## C14H24CoN2O15As4 (space group C2/c), using the C14H24CoN2O15P4 cell parameters
optB88-vdW+U results
net spin moment: 0.05 μB per atom

## Ag1 Ba1 Bi1 (space group P63/mmc), under biaxial strain of -3% in the (11-20) plane
PBE0 results
remark: doubtful: the k-points may have missed a band edge, or a crossing of bands
theoretical bandgap energy: 0.53 eV

## C6H9InF3NO (space group P21/c)
RS-DDH results
theoretical minimum direct energy gap: 6.681 eV

## Sc6PBi5 (space group C2/m)
r2SCAN meta-GGA results
average distance from the Bi site to its 6 nearest neighbors: 2.995 Å

## C8H9N3O2Se2 (space group P-1)
rVV10 results
heat of formation: -0.04 eV/atom

## chlorine azide (space group Cmc21), pressure: 1 GPa
HSE06+D3 results
unit-cell parameter a: 5.614 Å
lattice constant b: 11.52 Å
lattice constant c: 4.132 Å
calculated density: 1.925 g/cm³
mean NN distance: 1.304 Å
minimum first-shell distance around Cl: 1.717 Å

## Mn1 Sb3 Zr5 (space group P63/mcm), ferromagnetic
r2SCAN meta-GGA results
DOS within ~0.4 eV of EF: 0.678 states/eV per atom
spin polarisation near the Fermi level: -8.38 %
largest local spin magnetic moment μ_spin: 3.483 μB

## Al1 Re2 V3 (space group P4/mmm), using the V3Ta2Al cell parameters
SOGGA results
DOS within ~0.2 eV of EF: 1.011 states/eV per atom
spin polarisation near the Fermi level: 19.38 %
largest local spin magnetic moment μ_spin: 0.369 μB

## Cu1 Pd2 Sn1 (space group P4/mmm)
SevenNet-l3i5 (machine-learned potential) results
remark: without LO-TO splitting
highest optical phonon frequency at Γ: 179 cm⁻¹

## Hf1 Ni3 P4 Pd1 Ti2 (space group Pm), using the HfTi2PdNi3As4 cell parameters
MS-B86bl results
DOS within ~0.4 eV of EF: 0.391 states/eV per atom

## K3 Mg1 O12 Sb3 Zn2 (space group C2)
SevenNet-l3i5 (machine-learned potential) results
volume: 19.9 Å³ per atom

## Cd2 N4 Nb1 W1 (space group P-6m2), pressure: 10 GPa
TPSS results
reflectivity R(λ = 589 nm): 33.49 %
589 nm refractive index: 3.363
Im(ñ) at 589 nm: 1.090
193 nm refractive index: 2.358
Im(ñ) at 193 nm: 2.523

## Nb1 Pt1 Sn1 Te6 (space group R3)
r2SCAN+rVV10 results
unit-cell parameter a: 7.198 Å
lattice constant c: 17.58 Å
calculated density: 7.403 g/cm³
mean NN distance: 2.746 Å
minimum first-shell distance around Nb: 2.765 Å
first-shell Nb bond distance (max.): 2.806 Å

## Pb6CdSnSe8 (space group P2/m)
r2SCAN meta-GGA results
calculated density: 7.701 g/cm³
mean NN distance: 2.994 Å
unit-cell parameter a: 7.486 Å
lattice constant b: 4.313 Å
lattice constant c: 14.29 Å
angle β between the conventional lattice vectors a and c: 100.1 °

## tantalum nitride (space group P63/mmc)
WC results
remark: doubtful
average band velocity magnitude at EF: 4.059 10⁵ m/s

## Na2 Ni1 O4 Pd1 (space group P2/m), up-up-down spin configuration
HSE06 hybrid DFT results
net spin moment: 0.08 μB per atom

## Mg2 Rb4 Si1 Sn1 (space group Amm2)
r2SCAN meta-GGA results
average electron effective mass: 0.15 m_0

## CrPd2Ag (space group P4/mmm), at 4 GPa
DFT (PBEsol) results
relative volume change: -2.304 %

## uranium nitride chloride (space group P4/nmm), +1% [001] uniaxial strain
r2SCAN meta-GGA results
largest local spin magnetic moment μ_spin: 1.979 μB

## Be1 Mn4 Se3 Te2 (space group Imm2)
DFT (PBEsol) results
remark: not the ground state
net spin moment: 1.94 μB per atom

## PbGe3C2 (space group P3m1), -2.25% biaxial strain in the (11-20) plane, other dimensions held
r2SCAN+D3(BJ) results
DOS within ~0.2 eV of EF: 0.101 states/eV per atom

## PtS2 (space group R-3m), at 4 GPa
r2SCAN+D3(BJ) results
theoretical bandgap energy: 1.12 eV
measured: PtS2 (P-3m1) at ambient pressure: band gap 0.95 eV (layer-type structure)

## Bi1 Lu1 O2 (space group R-3m), +0.75% [0001] uniaxial strain
SevenNet-l3i5 (machine-learned potential) results
volume: 17.5 Å³ per atom

## CrCoAl (space group I4mm)
DFT (PBEsol) results
DOS within ~0.2 eV of EF: 0.969 states/eV per atom
average band velocity magnitude at EF: 1.606 10⁵ m/s
Hill-averaged shear modulus GH: 120.6 GPa
E_VRH: 302.8 GPa
elastic tensor component C11: 387.3 GPa
elastic tensor component C12: 87.84 GPa

## Ca1 Co1 Ga2 Ni1 (space group P42/mmc), using the CaCoNiSi2 cell parameters
DFT-LDA results
DOS within ~0.2 eV of EF: 0.530 states/eV per atom

## hexagonal titanium diboride
HSE06 hybrid DFT results
remark: doubtful: it includes the strain energy of another functional's geometry
heat of formation: -1.16 eV/atom
measured: formation enthalpy -323.9 kJ/mol, or -1.119 eV/atom

## C12H10Cl2CdN2O4 (space group P-1)
DFT-LDA results
remark: doubtful
direction-averaged hole mass mh (harmonic mean): 1.758 m_0

## Cs4RbAuO2Te (space group P4/mmm), on the lattice of Cs4RbAuO2Se
HSE06 hybrid DFT results
remark: doubtful
direction-averaged hole mass mh (harmonic mean): 1.709 m_0

## orthorhombic tungsten trioxide (space group Pbcn), under biaxial strain of -3% in the (001) plane
HSE06 hybrid DFT results
theoretical minimum direct energy gap: 2.801 eV
direction-averaged hole mass mh (harmonic mean): 1.683 m_0
measured: unstrained WO3 (P21/c): smallest direct gap 3.5 eV (direct optical gap, photoelectrochemical)

## ordered Ti2Zn0.5Cd0.5 (space group Pmmn)
HSE06 hybrid DFT results
volume: 17.3 Å³ per atom

## Ge2 In1 (space group I4/mmm)
MACE-MPA-0 (machine-learned potential) results
remark: doubtful: it relaxed to a cell whose proportions differ from the given one's by over 8%; without LO-TO splitting
highest optical phonon frequency at Γ: 113 cm⁻¹

## Mn1 Te4 Ti1 (space group P-3m1)
rev-vdW-DF2 results
volume: 25.7 Å³ per atom